Calculated properties

| Crystal | Space group | Case | Method | Result | expt. |
|---|---|---|---|---|---|
| VP<sub>2</sub>O<sub>7</sub> | P2<sub>1</sub>/c | -1.6% biaxial strain in the (001) plane | DFT (PBEsol) | net spin moment 0.1 Bohr magnetons per atom | - |
| GeBi<sub>2</sub>S<sub>2</sub>Te<sub>2</sub> | R3m | - | vdW-DF-cx | m<sub>e</sub>* 0.17 m_e | - |
| Co | Fm-3m | - | DFT (PBE) | bulk elastic modulus 215 GPa | bulk modulus 187 GPa (fcc) |
| Ge<sub>3</sub>Hf<sub>3</sub>N<sub>8</sub> | P-6 | -2% biaxial strain in the (0001) plane | HSE06 hybrid DFT | calculated band gap 2.7 eV | - |
| CaCdPF | P4/nmm | - | optB88-vdW | isotropic shear modulus μ (Hill approximation) 29.48 GPa; Hill-averaged Young's modulus 76.53 GPa; elastic tensor component C<sub>11</sub> 132.3 GPa; elastic tensor component C<sub>12</sub> 33.15 GPa; elastic tensor component C<sub>13</sub> 41.24 GPa | - |
| CuTe (copper telluride) | - | atomically thin sheet | DFT (PBEsol) | lowest zone-centre optic mode frequency (negative when imaginary) 61.70 cm^-1 | - |
| wurtzite GaP | P6<sub>3</sub>mc | - | DFT-LDA | isotropic shear modulus μ (Hill approximation) 52.23 GPa; Hill-averaged Young's modulus 131.8 GPa; elastic tensor component C<sub>11</sub> 168.7 GPa; elastic tensor component C<sub>12</sub> 61.40 GPa; elastic tensor component C<sub>13</sub> 43.30 GPa | GaP (F-43m): Young's modulus 140 GPa; GaP (zincblende, F-43m): shear modulus 58 GPa (isotropic polycrystal average) |
| SnS<sub>2</sub> (tin sulfide) | - | atomically thin sheet, +0.75% biaxial strain in its plane | DFT-LDA | calculated smallest direct gap 1.755 eV | - |
| hexagonal MoP | - | -1.2% biaxial strain in the (0001) plane | DFT (PBE) | lowest zone-centre optic mode frequency (negative when imaginary) 402.0 cm^-1 | - |
| ordered Ge<sub>0.75</sub>Si<sub>0.25</sub>O<sub>2</sub> | P2/m | - | r2SCAN meta-GGA | calculated smallest direct gap 3.072 eV | - |
| Ba2ZrPbO6 | P4/mmm | - | HSE06@PBE | calculated band gap 1.6 eV | - |
| AgCoO<sub>2</sub> (silver cobalt oxide) | R-3m | +0.75% uniaxial strain along [0001] | r2SCAN meta-GGA | lowest zone-centre optic mode frequency (negative when imaginary) 87.33 cm^-1 | - |
| zinc-blende BeO | - | - | Tersoff (force field) | relative energy vs. the wurtzite polymorph 0.00 meV atom⁻¹ | - |
| tetragonal BaO<sub>2</sub> | I4/mmm | - | PBE+D3 | m<sub>e</sub>* 0.56 m_e | - |
| Cd<sub>3</sub>ZnSSe<sub>3</sub> | Cm | +3% biaxial strain in the (001) plane, other dimensions held | DFT (PBEsol) | hole effective mass (harmonic mean over directions) 0.186 m_e; mean in-plane stress (negative in compression) 3.222 GPa | - |
| zinc-blende ZnS | - | - | DFT (PBEsol) | calculated smallest direct gap 2.074 eV | band gap 3.66 eV (zincblende, 300 K) |
| B2 ScAg | - | - | DFT (PBE) | volume 20 Å³/atom | volume 19.86 Å³/atom (diffraction) |
| T′-phase Nd<sub>2</sub>CuO<sub>4</sub> | - | -1% biaxial strain in the (001) plane | DFT (PBE) | strain along the (001) plane normal 0.567 % | - |
| CsPbBr3 | Pm-3m | on the lattice of CsPbI3 | MS2 | calculated smallest direct gap 2.212 eV | - |
| BaSb2 | P21/m | +3% biaxial strain in the (001) plane | DFT (PBEsol) | DOS within ~0.2 eV of E<sub>F</sub> 0.154 states/eV per atom; elastic strain energy 10.42 meV atom⁻¹; mean in-plane stress (negative in compression) 1.645 GPa | - |
| Ga3AlB2N6 | Cm | - | DFT-LDA | m<sub>e</sub>* 0.38 m_e | - |
| CSi9 | Cm | - | DFT (PBE) | DOS within ~0.2 eV of E<sub>F</sub> 0.038 states/eV per atom | - |
| Sb<sub>2</sub>RuFeO<sub>6</sub> | C2/m | - | LDA (VWN) | DOS within ~0.2 eV of E<sub>F</sub> 0.765 states/eV per atom; spin polarization around the Fermi energy -30.72 %; highest spin magnetic moment among all atomic sites 3.054 Bohr magnetons | - |
| TiCoSi<sub>4</sub> (titanium cobalt silicide) | F222 | at 20 GPa | rev-vdW-DF2 | volume 12 Å³/atom | - |